* YPt3As (I4mm), Ag substituting for Pt (8-fold site), 1 in 15: DFT (r2SCAN) lattice constant a 4.036 angstrom, c lattice constant 11.30 angstrom, mean distance between the dopant and its 8 nearest neighbours 2.758 angstrom, relative change in volume per atom 0.804 %
* trigonal Al4In2P3As3 (P3m1, no. 156), Ge(In) (next to 3 As and 1 P), site fraction 1/8: DFT (r2SCAN) lattice constant a 4.018 angstrom, c lattice constant 19.96 angstrom, mean distance between the dopant and its 4 nearest neighbours 2.489 angstrom, relative change in volume per atom -0.561 %
* monoclinic Pt3Si, Al(Si), site fraction 1/8: DFT (r2SCAN) lattice constant a 7.728 angstrom, lattice parameter b 7.835 angstrom, c lattice constant 5.407 angstrom, mean distance between the dopant and its 6 nearest neighbours 2.509 angstrom, relative change in volume per atom -0.096 %
* TiNi2Si3 (I4/mmm), Pd substituting for Ni (5-fold site), 1 in 16: DFT (r2SCAN) lattice constant a 3.724 angstrom, c lattice constant 23.28 angstrom, mean distance between the dopant and its 5 nearest neighbours 2.303 angstrom, relative change in volume per atom 1.258 %
* Y4FeZn3 (P4/mmm), Mg substituting for Zn (14-fold site), 1 in 12: DFT (r2SCAN) lattice constant a 3.561 angstrom, c lattice constant 14.25 angstrom, mean distance between the dopant and its 14 nearest neighbours 3.331 angstrom, relative change in volume per atom 1.179 %
* monoclinic Cu2Ba3Si4 (C2/m, no. 12): DFT (r2SCAN) lattice constant a 12.48 angstrom, lattice parameter b 4.109 angstrom, c lattice constant 8.874 angstrom, D_calc 4.757 g/cm3, average nearest-neighbour interatomic distance 2.741 angstrom, conventional unit cell angle β 91.62 deg
* MgTa3B8 (P6/mmm), Ca substituting for Mg, 1 in 4: DFT (r2SCAN) lattice constant a 3.082 angstrom, c lattice constant 13.70 angstrom, mean distance between the dopant and its 12 nearest neighbours 2.594 angstrom, relative change in volume per atom 1.594 %
* monoclinic SnGe2STe2 (Pm, no. 6), In(Sn) (next to 3 S and 3 Te), site fraction 1/4: DFT (r2SCAN) lattice constant a 7.589 angstrom, lattice parameter b 4.098 angstrom, c lattice constant 10.79 angstrom, mean distance between the dopant and its 6 nearest neighbours 3.183 angstrom, relative change in volume per atom -2.074 %
* TiCrN2 (P-3m1): DFT (r2SCAN) (remark: not the ground state) lattice constant a 2.983 angstrom, c lattice constant 14.43 angstrom
* monoclinic Cd3MgSSe3 (Cm, no. 8), Ga(Mg), site fraction 1/4: DFT (r2SCAN) lattice constant a 15.73 angstrom, lattice parameter b 4.265 angstrom, c lattice constant 7.398 angstrom, mean distance between the dopant and its 4 nearest neighbours 2.520 angstrom, relative change in volume per atom 0.361 %
* CaGe2O5 (Pbam): DFT (r2SCAN) lattice constant a 7.323 angstrom, lattice parameter b 8.316 angstrom, c lattice constant 5.734 angstrom, D_calc 5.046 g/cm3, average nearest-neighbour interatomic distance 1.912 angstrom, average distance from Ca to its 8 nearest neighbors 2.429 angstrom; vs measured: a = 7.306, b = 8.268, c = 5.714 Å (single crystal, 298 K, single-crystal X-ray diffraction, on the paper's own axes); CaGe2O5 (phase not stated): density 4.86 g/cm³
* hexagonal Cu4PtSr (P-6m2, no. 187), Eu(Sr), site fraction 1/6: DFT (PBEsol) lattice constant a 5.174 angstrom, c lattice constant 4.091 angstrom, mean distance between the dopant and its 18 nearest neighbours 3.175 angstrom, relative change in volume per atom -0.439 %
* tetragonal Zr5Te4 (I4/m, no. 87), In(Zr) (12-fold site), site fraction 1/15: DFT (r2SCAN) lattice constant a 10.94 angstrom, c lattice constant 3.801 angstrom, mean distance between the dopant and its 12 nearest neighbours 3.192 angstrom, relative change in volume per atom -0.593 %
* Zn4SeTe3 (P-43m): DFT (r2SCAN) lattice constant a 6.004 angstrom
* tetragonal Nb2Hf2CN3 (P4/mmm, no. 123), Ti(Hf) (next to 6 N), site fraction 1/8: DFT (r2SCAN) lattice constant a 4.463 angstrom, c lattice constant 4.500 angstrom, mean distance between the dopant and its 6 nearest neighbours 2.213 angstrom, relative change in volume per atom -1.006 %
* orthorhombic Ni9Co3Fe2Mn2 (Pmm2, no. 25), Au(Ni) (site 7 of 9), with 11.1% gold: DFT (r2SCAN) lattice constant a 3.616 angstrom, lattice parameter b 3.586 angstrom, c lattice constant 14.31 angstrom, mean distance between the dopant and its 12 nearest neighbours 2.612 angstrom, relative change in volume per atom 4.697 %